Simulation summary

HISS run on LaNbO4 (I41/a), -0.8% biaxial strain in the (001) plane finished: calculated Eg = 6.8 eV; vs experiment: unstrained LaNbO4 (monoclinic fergusonite, C2/c): band gap 4.35 eV (powder, UV-vis diffuse reflectance)
PBEsol run on MgSc₂ZrO (P4/mmm) finished: calculated Eg = 0.0 eV
HSE06 run on InSbO₃ (Pna2₁) finished: calculated Eg = 3.3 eV
B1WC run on K₂SrO₂ (P-3m1) finished: calculated Eg = 1.6 eV
HSE06 run on Ca₃Sn₂GeTe₆ (P1) finished: calculated Eg = 0.8 eV
HISS run on InGaAl2N4 (R3m) finished: calculated Eg = 3.0 eV
r²SCAN run on Mg₂ZnO₃ (Cc), -1.2% biaxial strain parallel to (001) finished: calculated Eg = 3.1 eV
HSE06 run on ordered AgAlSe₁.₅Te₀.₅ (C2) finished: calculated Eg = 2.2 eV